Formula & Symmetry & Method & Result & expt. \\
\hline
trigonal LaAl₂Pb₂ & No. 164 & SevenNet-l3i5 (machine-learned potential) & formation energy per atom -0.10 eV per atom & - \\
orthorhombic Ca₃NAs & - & PBEsol & mean atomic volume 20.9 Å³/atom & volume 21.59 Å³/atom (diffraction) \\